## Hf6N (2-1-13) surface (space group R-3)
r²SCAN results
work function: 3.9 eV

## Sc2O2Se (space group Pnma)
r²SCAN results
ΔH_f: -3.2 eV per atom

## InMg4O4N (space group I4/m)
HSE06 results
mean atomic volume: 10 Å³ per atom

## CdCaO2 (space group Fd-3m)
r2SCAN+rVV10 results
calculated bandgap energy: 2.5 eV
measured: Cd0.5Ca0.5O (alloy, Fm-3m): optical gap = 2.83 eV

## Sc3KO5 (0001) surface (space group P-6m2)
r²SCAN results
remark: may be polar
surface energy: 2.2 J/m2

## SnZnHgCuLi3SiS8 (space group P2)
HSE06 results
calculated E_g (direct): 2.50 eV
calculated E_gap with SO coupling: 2.49 eV

## Y3Mn2Co4 (space group I41/amd)
r²SCAN results
mean atomic volume: 16 Å³ per atom

## NbAlTe2I5 (space group C2/m)
HSE06 results
calculated bandgap energy: 1.3 eV